Crystal, Symmetry, System, Functional, Remark, Result, measured
ThNiSn, F-43m, elements: metals, DFT (r2SCAN), another defect is cheaper, energy cost of the most favourable interchange of two atoms of different species 4.38 eV, -
CsScHf3N5, C2/m, -, r2SCAN+rVV10, -, average volume per atom 18 Å³/atom, -
HfMnBi, P4/nmm, -, DFT (r2SCAN), -, formation enthalpy 0.0 eV/atom, -
MgZnNiO3, P3m1, "ion: O, by: vacancy, directions: 1", "HSE06 (on a learned potential's structures, which DFT didn't relax again where its forces were small, with any size correction from that potential's own relaxations, and in HSE06's lattice)", here with no correction for the supercell's size, V_O hopping barrier E_mig for the easiest percolating pathway at the HSE06 level 1.85 eV, -
Ag45Bi30As2, P-1, (001) surface, r2SCAN+rVV10, -, E_surf 0.4 J m-2, -
OsSiS, Pmn21, -, r2SCAN+rVV10, -, modulus of elasticity in shear 142 GPa; Young's modulus 342 GPa, -
Rb3Sc3Po2Se4, C2/m, -, hybrid DFT (HSE06), -, calculated lowest direct bandgap 2.44 eV; calculated electronic band gap Eg with SOC included 1.42 eV, -
Fe4Co5, I4/mmm, -, DFT (r2SCAN), -, average volume per atom 11 Å³/atom, -
La2Os, Pnma, spin-paired calculation, DFT (r2SCAN), -, calculated band gap 0.0 eV, -
Cu2Au4Al3, Imm2, -, DFT (r2SCAN), -, average volume per atom 15 Å³/atom, -
Pd4Pt11Hg2Bi12Te2, R-3m, -, r2SCAN+rVV10, -, volumetric mass density 13.73 g/cc; decomposition energy (negative if stable) 41 meV per atom; cohesive energy per atom 4.19 eV/atom; N(EF) 0.48 per eV per atom, -
CaNiSi2, Cmcm, -, DFT (r2SCAN), -, formation enthalpy -0.6 eV/atom, -
SrYAgTe3, Pnma, -, DFT (r2SCAN), -, net magnetic moment μ 0.0 μ_B/atom, -
ZnBeSiO4, R3, -, hybrid DFT (HSE06), -, calculated band gap 6.1 eV, -
CoPdGe2, Pmc21, -, DFT (r2SCAN), -, modulus of elasticity in shear 76 GPa; Young's modulus 193 GPa, -
Li2CaSiS4, I-42m, (100) facet, "HSE06, as a correction to r2SCAN+rVV10", -, HSE06 ionization potential of the most stable surface 7.19 eV; E_vac − EC (HSE06) 3.49 eV, -
magnesium hafnate, P63cm, -, hybrid DFT (HSE06), -, calculated band gap 6.4 eV, -
Ti6Re2Os3Hg5, Pmmm, -, r2SCAN+rVV10, -, net magnetic moment μ 0.0 μ_B/atom, -
rocksalt yttrium monobismuthide, Fm-3m, -, DFT (r2SCAN), -, calculated band gap 0.0 eV, "band gap = 0 eV (metallic, no gap)"
Ni2InSb, P-6m2, -, DFT (r2SCAN), -, modulus of elasticity in shear 52 GPa; Young's modulus 137 GPa, -
MgZn3TeS3, Cm, -, "the study of doping limits (r2SCAN+rVV10, against HSE06's band edges)", -, EC − EF at the n-type doping limit 0.16 eV; p-type Fermi level limit above Ev 0.06 eV, -
tantalum orthoborate, I41/amd, -, hybrid DFT (HSE06), -, calculated lowest direct bandgap 5.30 eV; calculated electronic band gap Eg with SOC included 5.26 eV; volumetric mass density 8.04 g/cc; decomposition energy (negative if stable) -56 meV per atom, density = 7.86 g/cm³ (behierite)
WCoSi, Ama2, "(320) facet, spin-paired calculation", DFT (r2SCAN), -, E_surf 3.1 J m-2, -
PtCd4, Im-3m, (110) facet, RPBE, -, Ead of H using RPBE -0.24 eV; *OH adsorption energy ΔE from RPBE 0.03 eV; ΔE(*H) − ΔE(*OH) (GGA-RPBE) -0.27 eV, -
ditantalum pentoxide, Imma, -, r2SCAN+rVV10, -, formation enthalpy -3.0 eV/atom, Ta2O5 (phase not stated): formation enthalpy = -2099.6 kJ/mol
silver(III) fluoride, C2/c, start: r²SCAN, G0W0 from r2SCAN, -, minimum over k of Ec(k) − Ev(k) in r2SCAN-based G0W0 1.43 eV; minimum direct gap minus fundamental gap from G0W0 on top of r2SCAN 0.02 eV, -
silver(I) tellurate, Fd-3m, -, DFT (r2SCAN), -, modulus of elasticity in shear 12 GPa; Young's modulus 34 GPa, -
RbLi11TaSb3S16, P21, -, r2SCAN+rVV10, -, modulus of elasticity in shear 11 GPa; Young's modulus 29 GPa, -
NiSn, C2/m, "(31-1) facet, spin-paired calculation", DFT (r2SCAN), -, E_surf 1.1 J m-2, -
CaY2O4, Cmcm, (130) surface, DFT (r2SCAN), "on (130), C next to Y, H to O and Y", r2SCAN CH4(g) dissociative chemisorption barrier 0.68 eV; DFT-r2SCAN reaction barrier for CH4 dissociation from the adsorbed molecular precursor 0.87 eV; TS energy for CH4 bond scission calculated with the r2SCAN meta-GGA 0.68 eV, -
silver gallium ditelluride, I-42d, -, r2SCAN+rVV10, -, modulus of elasticity in shear 17 GPa; Young's modulus 47 GPa, -
Cu15Mg8GaSi8Se24S8, P1, (10-1) facet, DFT (r2SCAN), -, E_surf 0.5 J m-2, -